{"compound": "K2NiF4-type RuBa2O4", "space_group": "I4/mmm", "method": "PBEsol", "calculated band gap [eV]": 0.00}
{"compound": "Janus PtSSe", "system": "2D sheet, 2 layers", "method": "PBE+D3(BJ)", "cleavage energy [J/m^2]": 0.71}
{"compound": "AuAg3Al12", "space_group": "Im-3m", "method": "EAM (force field)", "V/N [Å^3/atom]": 16.7}
{"compound": "MoTi3Si2C6", "space_group": "C2", "system": "neutral missing carbon atom (VC) (site 1 of 3), 36-atom cell", "method": "r²SCAN+SOC", "density of states within about 0.4 eV of the Fermi energy [states/eV per atom]": 0.448}
{"compound": "face-centered cubic Ru(111) surface", "system": "15.2 Å film", "method": "PBEsol", "mean nearest-neighbor separation [angstrom]": 2.618, "slab thickness between the outermost nuclei [angstrom]": 12.91, "minimum distance between any two atoms [angstrom]": 2.585}
{"compound": "Sb2Te3", "system": "Br substituting for Te (3-fold site) in a sheet, 1 in 21", "method": "PBE", "remark": "doubtful", "vacuum work function [eV]": 4.15}
{"compound": "berndtite (SnS2)", "space_group": "P-3m1", "system": "2D sheet, 2 layers", "measured": "SnS2 (P-3m1): electron affinity 4.16 eV (single crystal, 300 K, slight surface contamination, possible band bending, XPS and IPES)", "method": "PBE+D2", "conduction band minimum below the vacuum level [eV]": 5.22}
{"compound": "NaLiNb2O6", "space_group": "R3", "system": "Zn substituting for Li, 1 in 4", "method": "PBE", "remark": "doubtful: it includes the strain energy of another functional's geometry", "substitution energy [eV]": 2.66}
{"compound": "Ga2AlP3", "space_group": "P3m1", "method": "PET-MAD-S 1.6 (machine-learned potential)", "V/N [Å^3/atom]": 20.3}
{"compound": "demicheleite-(I) (BiSI)", "space_group": "Pnma", "measured": "a = 8.516, b = 4.176, c = 10.264 Å (powder, 300 K, synchrotron XRD, on the paper's own axes), density 6.6 g/cm³ (paraelectric phase I)", "method": "r2SCAN", "unit-cell edge length a [angstrom]": 8.773, "lattice constant b [angstrom]": 4.197, "lattice parameter c [angstrom]": 10.68, "density [g/cc]": 6.213, "mean nearest-neighbor separation [angstrom]": 2.796, "minimum distance between any two atoms [angstrom]": 2.588}
{"compound": "L10 NiPt", "space_group": "P4/mmm", "system": "(110) surface, 15.4 Å film", "method": "PBE", "density of states within about 0.2 eV of the Fermi energy [states/eV per atom]": 1.530, "spin polarisation near the Fermi level [%]": -54.25, "highest spin magnetic moment among all atomic sites [μB]": 0.801}
{"compound": "Sn3SiGeC3", "space_group": "R3m", "system": "(11-20) surface, 3.6 Å film", "method": "HSE06", "calculated band gap [eV]": 0.48}
{"compound": "Al7P3Sb4", "space_group": "C2", "method": "PBE+D3", "remark": "doubtful: it includes the strain energy of another functional's geometry", "formation energy [eV atom⁻¹]": -0.33}
{"compound": "ordered Sn0.5Si0.5O2(100) surface", "space_group": "I-4", "system": "10.5 Å film", "method": "HSE06@PBE", "conduction band minimum below the vacuum level [eV]": 5.01}
{"compound": "Al3Pt2", "space_group": "P-3m1", "method": "EAM (force field)", "V/N [Å^3/atom]": 16.4}
{"compound": "wolframite WNiO4(001) surface", "system": "9.8 Å film", "measured": "WNiO4 (P2/c): optical gap 3.0 eV (from a Tauc plot that assumes an indirect gap, at room temperature, by optical absorption, on a platelet of compacted powder)", "method": "HSE06", "calculated band gap [eV]": 3.08}
{"compound": "ordered W0.5Mo0.5Se2", "space_group": "C2/m", "system": "2D sheet, 1 layer", "measured": "bulk W0.5Mo0.5Se2 (alloy, P63/mmc): smallest direct gap 1.56 eV (optical absorption at room temperature)", "method": "PBE+D3(BJ)", "calculated minimum vertical band gap [eV]": 1.529}
{"compound": "ordered Hf0.5Ti0.5O2(010) surface", "space_group": "P21212", "system": "10.1 Å film", "method": "vdW-DF-cx", "conduction band minimum below the vacuum level [eV]": 3.75}
{"compound": "RuAsP", "space_group": "Pmn21", "method": "PBEsol", "remark": "without LO-TO splitting", "maximum zone-center phonon frequency (no LO-TO splitting) [cm⁻¹]": 460}
{"compound": "CdCl2", "space_group": "R-3m", "system": "sheet, 3 layers", "measured": "bulk CdCl2 (R-3m): band gap 6.4 eV (single crystal, near-normal-incidence reflectance)", "method": "HSE06", "calculated band gap [eV]": 4.85}
{"compound": "ordered GaSb0.75P0.25", "space_group": "P-43m", "method": "PET-MAD-S 1.6 (machine-learned potential)", "highest Γ-point phonon frequency of the simulation cell [cm⁻¹]": 301.1, "excess enthalpy over a mechanical mixture of F-43m GaSb and F-43m GaP [meV/atom]": 51.67}
{"compound": "WTaCN", "space_group": "Pmm2", "method": "PBE", "bulk modulus B [GPa]": 359}
{"compound": "B11 CuTi(100) surface", "system": "10.9 Å film", "method": "PBEsol", "vacuum work function [eV]": 3.62}
{"compound": "PdPt", "space_group": "P4/nmm", "system": "(100) surface, 5.5 Å film", "method": "PBE", "calculated band gap [eV]": 0.00}